rock-salt LaS [Fm-3m, #225] was studied in DFT (PBEsol), where its volume per atom equals 24 Å³/atom. Measurements on LaS (Fm-3m) find a volume of 25.08 Å³/atom (diffraction). rock-salt RbI [Fm-3m] (at 1 GPa) was studied in DFT (PBEsol), where its a-axis length equals 7.120 Å, its density ρ equals 3.908 g/cm^3, its mean nearest-neighbour (NN) spacing equals 3.560 Å, its minimum first-shell distance around I equals 3.560 Å, its largest I–ligand distance in the first coordination shell equals 3.560 Å and its ΔV/V<sub>0</sub> equals -7.187 %. When RbI (Fm-3m) at ambient pressure is measured, a = 7.34 Å (298 K). When RbI (NaCl type, Fm-3m) at ambient pressure is measured, the density is 3.55 g/cm³.